Computed values

Within DFT-r2SCAN, VNbO4 [#65] is found to have a highest spin magnetic moment among all atomic sites of 1.794 Bohr magnetons.
rutile-type cobaltous fluoride was studied in DFT-PBE, where its highest spin magnetic moment among all atomic sites equals 2.539 Bohr magnetons. Measurements on it find an ordered moment of 2.57 μB (for Co, at a low temperature).
A 2D form of HfVS3Se was studied in DFT-HSE06, where its highest spin magnetic moment among all atomic sites equals 1.206 Bohr magnetons.
Within DFT-PBE, Sr2HfMnO6 [#123] (under uniaxial strain of -3% in the [001] direction) (remark: not the ground state) is found to have a highest spin magnetic moment among all atomic sites of 2.721 Bohr magnetons and a σ_uniaxial (tensile > 0) of -10.41 GPa.
Within DFT-PBE, CaCo9Zn2 [#166] is found to have a highest spin magnetic moment among all atomic sites of 1.680 Bohr magnetons.
Within DFT-PBEsol, MnFeGa4O8 [#216] (ε = -3.6% along [110], all other strain components zero) (remark: not the ground state) is found to have a highest spin magnetic moment among all atomic sites of 4.341 Bohr magnetons, a ΔE vs. the undeformed cell of 13.41 meV per atom and a σ_uniaxial (tensile > 0) of -11.06 GPa.
Within optB88-vdW+U, MgMnC2O6 [R-3] is found to have a highest spin magnetic moment among all atomic sites of 4.634 Bohr magnetons.
MnGeTe2 [#47] was studied in DFT (LDA), where its highest spin magnetic moment among all atomic sites equals 3.999 Bohr magnetons.
Mn7CoCr4O16 [#21] was studied in DFT-r2SCAN, where its highest spin magnetic moment among all atomic sites equals 4.460 Bohr magnetons.
Sr3MgFe2O6 [#123] was studied in DFT-HSE06, where its highest spin magnetic moment among all atomic sites equals 3.419 Bohr magnetons.
Within DFT-PBE, Li4VH4 [#87] (remark: not the ground state) is found to have a highest spin magnetic moment among all atomic sites of 2.076 Bohr magnetons.
Ge2V2Te5 [#164] (ordered, space group P-3m1, 29% unlike pairs) was studied in rVV10, where its highest spin magnetic moment among all atomic sites equals 2.030 Bohr magnetons.